DFT results

We ran GGA-PBEsol on ordered In<sub>0.25</sub>Ga<sub>0.5</sub>Al<sub>0.25</sub>P [C2, no. 5] and found that its average distance d<sub>avg</sub> from In to the 4 nearest atoms is 2.515 Å and its average distance d<sub>avg</sub> from Ga to the 4 nearest atoms is 2.366 Å.

When rucklidgeite (Bi<sub>2</sub>PbTe<sub>4</sub>) [R-3m, no. 166] is calculated with rev-vdW-DF2, the a is 4.469 Å and the unit-cell edge length c is 42.15 Å. Experimentally, it has a = 4.438, c = 41.775 Å (powder X-ray diffraction).

We ran GGA-PBEsol on NiCoGeSi [Pmc2<sub>1</sub>, no. 26] and found that its a is 3.246 Å, its b-axis length is 5.779 Å, its unit-cell edge length c is 5.226 Å, its crystallographic density D<sub>x</sub> is 7.395 g/cm³, its mean nearest-neighbor separation is 2.280 Å and its shortest nearest-neighbor distance is 2.247 Å.

When a sheet of BiSb3Se2Te2S2 is calculated with HSE06@PBE, the electron affinity (EA) is 4.30 eV.

When L10 CoPt [P4/mmm] is calculated with GGA-PBE, the total magnetic moment per atom is 1.14 μB/atom. Experimentally, CoPt (P4/mmm) has a net moment of 1.2 μB/atom.

We ran TPSS on the (010) face of ordered GeS<sub>0.5</sub>Te<sub>0.5</sub> [Cm, no. 8] (11.9 Å slab) and found that its VBM depth below vacuum is 4.78 eV.

When Nb2AsP [Imm2] (under +2% of biaxial strain in the (001) plane ({001} on the underlying tetragonal axes)) is calculated with GGA-PBE, the density of states within about 0.4 eV of the Fermi energy is 0.293 states/eV per atom.

When neutral Ta<sub>i</sub> in WTaS<sub>4</sub> [Cm, no. 8] (36-atom cell, μ<sub>i</sub> = μ<sub>i</sub>(pure element)) is calculated with r²SCAN+rVV10 (remark: doubtful: it includes the strain energy of another functional's geometry), the defect formation enthalpy ΔH<sub>f</sub> is -1.76 eV.

When Ga<sub>2</sub>Al<sub>4</sub>PAs<sub>2</sub>Sb<sub>3</sub> [Pm, no. 6] is calculated with PET-OMat-S (machine-learned potential), the Hill shear modulus is 33.85 GPa, the E<sub>VRH</sub> is 84.47 GPa, the max. Γ phonon freq. (computed cell) is 384.3 cm^-1, the mixing enthalpy with respect to Pm Ga<sub>6</sub>PAs<sub>2</sub>Sb<sub>3</sub> and Pm Al<sub>6</sub>PAs<sub>2</sub>Sb<sub>3</sub> is 6.506 meV/atom, the ν (Hill average) is 0.248 and the estimated Vickers hardness (empirical correlation) is 5.111 GPa.

We ran GGA-PBEsol on a (110)-oriented film of gold (Au) (approx. thickness 13 Å, Pd instead of the outermost Au) and found that its E<sub>vac</sub> − E<sub>F</sub> is 4.72 eV.

We ran rVV10 on Sn<sub>In</sub> in InB<sub>3</sub>P<sub>2</sub>Sb<sub>2</sub> [R3m, no. 160] (substituted fraction x = 1/4) (remark: doubtful: it includes the strain energy of another functional's geometry) and found that its substitutional energy is 0.68 eV.

When Mo<sub>4</sub>S<sub>2</sub>AsTe<sub>5</sub> [Cm, no. 8] (middle dopant pair) is calculated with DFT-LDA (remark: doubtful: it includes the strain energy of another functional's geometry), the pair binding energy (negative = bound) is 0.359 eV.

We ran r²SCAN on the (100) surface of SnGeO4 [I-4m2] (5.9 Å film) and found that its VBM depth below vacuum is 6.60 eV.

We ran PET-OMat-S (machine-learned potential) on the (11-20) face of TlAgSe<sub>2</sub> [R3m, no. 160] (6.5 Å slab) and found that its specific surface energy is 0.21 J m⁻².

When Fe<sub>Ni</sub> (site 2 of 2) in Ni<sub>3</sub>CoSi<sub>8</sub> [P4/mmm, no. 123] (substituted fraction x = 1/12) is calculated with DFT-LDA, the substitutional energy is -0.85 eV.

We ran HSE06@PBE on the (100) face of Sr<sub>4</sub>As<sub>2</sub>O [I4/mmm, no. 139] (9.6 Å slab) and found that its theoretical minimum direct band gap is 1.023 eV.